compound  symmetry  case  method  remark  result  expt.
Ga$_9$NAs$_8$  P31m  +0.8% (10$\bar{1}$0) biaxial strain  DFT-r2SCAN  -  volume 21.5 A^3/atom  -
Sr$_5$BaSSe$_3$Te$_2$  Cm  -1.6% [100] uniaxial strain  r2SCAN+D4  -  total energy per atom referenced to zero strain 2.252 meV/atom; tension-positive uniaxial stress -1.385 GPa  -
Y2InBiO7  Ama2  -  G0W0+BSE  -  refractive index n at 589 nm with electron-hole interaction 2.170  -
Ru$_2$WTi  Cmcm  -  PET-OMat-S (machine-learned potential)  -  volume 14.9 A^3/atom  -
CuC$_2$N$_2$O$_2$  P$\bar{1}$  -  PBEsol+DMFT  not the ground state  largest lasting magnetic moment of any d shell in the paramagnetic regime 0.817 μ_B; maximum instantaneous local moment of a d shell 0.923 μ_B  -
Ga$_2$Re$_2$YC  P4/mmm  -  DFT-r2SCAN  -  volume 15.7 A^3/atom  -
palladium ditelluride (PdTe$_2$)  P$\bar{3}$m1  -  PBEsol+DMFT  -  largest lasting magnetic moment of any d shell in the paramagnetic regime 0.013 μ_B; maximum instantaneous local moment of a d shell 0.818 μ_B; mass enhancement m*/m 1.018  -
NiPtGe  F-43m  -  MS1  -  volume 14.7 A^3/atom  -
PtPdCo$_2$  P4/mmm  -  DFT-r2SCAN  -  volume 13.3 A^3/atom  -
Cr$_2$NbTa$_3$  P4/mmm  -  DFT-PBEsol  -  formation energy per atom 0.01 eV atom⁻¹  -
AlCoIrSc  F$\bar{4}$3m  -  DFT-r2SCAN  -  formation energy per atom -0.79 eV atom⁻¹  -
SnCdBa  Cmcm  -  DFT-r2SCAN  -  volume 34.4 A^3/atom  -
Zr4Ti4SiGe3  I4mm  -  MS1  doubtful: it includes the strain energy of another functional's geometry  energy of mixing ΔE$_{mix}$ (reference states: ZrTiSi and ZrTiGe, both in space group P4/nmm) 0.241 meV/atom  -
calcium disilicide (CaSi$_2$)  P6/mmm  using the BaSi$_2$ cell parameters  M06-SX  -  computed energy band gap 0.00 eV  unstrained CaSi2 (6-layer polytype, R-3m): band gap 0 eV (metallic, no gap)
LiNaTe  F$\bar{4}$3m  -  AK13  -  average electronic part of the relative permittivity 3.536; zero-frequency electronic refractive index (directional average) 1.880; n$_e$ − n$_o$ 0.000  -
NbZrGe$_2$Sb$_2$  P4mm  -3% (001) biaxial strain, out-of-plane dimension fixed  DFT-PBEsol  -  electronic density of states near the Fermi level (within about 0.2 eV) 0.256 states/eV per atom; total energy per atom referenced to zero strain 34.07 meV/atom; average in-plane stress (tensile positive) -9.967 GPa  -
In$_2$Ag$_2$SSe$_3$  C2  -  DFT-HSE06  -  unit cell dimension a 13.18 Å; b-axis length 6.131 Å; unit cell dimension c 6.076 Å; ρ$_{calc}$ 5.421 g cm⁻³; average distance from each atom to its closest neighbor 2.550 Å; β (conventional cell) 117.0 °  -
Sn$_2$CaSr$_5$O$_2$  I4/mmm  -  MACE-MPA-0 (machine-learned potential)  -  formation energy per atom -1.58 eV atom⁻¹  -
GaZr$_2$N  R3m  -  vdW-DF2  -  electronic density of states near the Fermi level (within about 0.2 eV) 0.441 states/eV per atom; average electron speed at the Fermi level 3.963 10⁵ m/s  -
In$_4$Cu$_2$SbPTe$_4$  C222  -  r2SCAN0  -  computed minimum direct band gap 1.611 eV  -
CuGaSiO4  Imma  -  DFT-PBEsol  -  G$_{VRH}$ 42.96 GPa; Hill-averaged Young's modulus 118.3 GPa; VRH Poisson's ratio 0.377; v$_L$ (polycrystal) 6.298 km s⁻¹; transverse elastic wave velocity in the polycrystal 2.797 km s⁻¹; Θ$_D$ (elastic) 440.1 K  -
B20 AlPt  P2$_1$3  -1.6% (111) biaxial strain  DFT-HSE06  -  lowest optical phonon frequency at Γ (imaginary shown as negative) 100.7 cm-1  -
Bi3O4Cl  P4/mmm  on the lattice of Bi3O4Br  DFT-r2SCAN  -  computed energy band gap 1.46 eV  unstrained Bi3O4Cl (phase not stated): band gap 2.8 eV
CdSrSi  P6$_3$/mmc  -  DFT-r2SCAN  without LO-TO splitting  highest-frequency Γ mode without LO–TO splitting 275 cm-1  -
GaIn$_2$TeSe$_2$  P3m1  +0.8% [11$\bar{2}$0] uniaxial strain  HISS  -  computed minimum direct band gap 1.004 eV  -
Ni$_6$ZrHf$_2$Mg$_3$  Immm  -  DFT-PBEsol  -  volume 14.5 A^3/atom  -
Zn$_4$SeTe$_3$  R3m  -  DFT-PBEsol  -  elastic modulus C$_{13}$ 30.99 GPa; elastic modulus C$_{33}$ 98.29 GPa; elastic modulus C$_{44}$ 21.78 GPa; VRH Poisson's ratio 0.297; v$_L$ (polycrystal) 3.900 km s⁻¹; transverse elastic wave velocity in the polycrystal 2.095 km s⁻¹  -
Pd5Hg  Cmmm  -  PET-OMat-S (machine-learned potential)  without LO-TO splitting  highest-frequency Γ mode without LO–TO splitting 187 cm-1  -
diplatinum silicide (Pt$_2$Si)  Fm$\bar{3}$m  -  DFT (LDA)  -  electronic density of states near the Fermi level (within about 0.2 eV) 0.557 states/eV per atom; average electron speed at the Fermi level 5.057 10⁵ m/s  -
ScCaLiF$_6$  P$\bar{6}$  -  DFT-PBEsol  -  computed minimum direct band gap 6.527 eV  -
MgScZn  P-62m  -  DFT-r2SCAN  -  lowest optical phonon frequency at Γ (imaginary shown as negative) 115.0 cm-1  -
GaSc$_2$C  R3m  -  DFT-HSE06  -  electronic density of states near the Fermi level (within about 0.2 eV) 0.294 states/eV per atom; average electron speed at the Fermi level 4.884 10⁵ m/s  -